compound & space group & theory & volume [Å³ per atom] & experimental value \\
\hline
Ag$_{3}$AsSe$_{3}$ & R3c, No. 161 & r2SCAN & 24.0 & volume = 23.06 Å³/atom (diffraction) \\
NdZnGa$_{3}$ & I-4m2, No. 119 & r2SCAN & 19.1 & - \\
Ti$_{6}$N & P-31m, No. 162 & r2SCAN & 15.4 & - \\
LiCa$_{4}$Ag$_{3}$ & Pmm2, No. 25 & r2SCAN+rVV10 & 27.2 & - \\
MgTa$_{11}$Si$_{24}$ & C2, No. 5 & r2SCAN & 14.5 & - \\
chalcopyrite MgSnP$_{2}$ & - & HSE06 & 24.9 & - \\
AuGe2Si21O48 & C2 & PBE0 & 13.4 & - \\
Pb16Ti7SiO32 & Cm & r2SCANh & 17.6 & - \\
BaPt & Fm-3m, No. 225 & r2SCAN & 32.6 & BaPt (P63/mmc): volume = 30.01 Å³/atom (293 K, diffraction) \\
La$_{2}$BiN & P4/nmm, No. 129 & r2SCAN+rVV10 & 27.5 & - \\
ScZr16Si7 & I422 & r2SCAN & 19.9 & - \\
FeTe8S7O32 & P1 & r2SCAN & 15.3 & - \\
Cs$_{2}$GeI$_{4}$ & I4/mmm, No. 139 & r2SCAN+rVV10 & 46.0 & - \\
GdMg2Ir & Cmcm & r2SCAN+rVV10 & 21.4 & - \\
ScZr$_{2}$Sb & Cmcm, No. 63 & r2SCAN & 23.5 & - \\
BiTa$_{3}$O$_{9}$ & Pnma, No. 62 & r2SCAN & 12.2 & - \\
CoSnF$_{6}$ & R-3, No. 148 & r2SCAN+U & 13.4 & volume = 13.65 Å³/atom (diffraction) \\
MgNi$_{4}$O$_{8}$ & R-3m, No. 166 & r2SCAN+U & 10.3 & - \\
Ti$_{3}$GeO$_{8}$ & P2/m, No. 10 & r2SCAN & 10.2 & - \\
ZnIn2Te4 & I-4 & r2SCAN+rVV10 & 33.6 & - \\
ordered Na$_{0.5}$Li$_{0.5}$AsS$_{2}$ & P1, No. 1 & r2SCAN & 21.8 & - \\
half-Heusler hafnium nickel tin & F-43m, No. 216 & r2SCAN & 18.7 & volume = 18.77 Å³/atom (diffraction) \\
LaInO & P4/nmm, No. 129 & r2SCAN & 24.8 & - \\
Bi$_{2}$Sb$_{2}$Te$_{3}$ & R-3m, No. 166 & r2SCAN+rVV10 & 33.6 & - \\